First-principles data

Q: What does r²SCAN+U+rVV10 give for MgHg2 (space group #164)?
A: The average volume per atom is 21.9 Å3/atom.
Experiment gives MgHg2 (I4/mmm) a volume of 21.60 Å³/atom (diffraction).

Task: estimate the r²SCAN+rVV10 result for CdTe (space group #136).
Answer: average volume per atom 36.4 Å3/atom
As measured, CdTe (F-43m) has a volume of 34.01 Å³/atom (diffraction).

Task: estimate the r²SCAN result for Mg3Co6IrZnP6 (space group #166).
Answer: average volume per atom 12.2 Å3/atom

Q: What does r²SCAN give for CsLa4AlTiTa4O20 (space group P-1)?
A: The average volume per atom is 15.2 Å3/atom.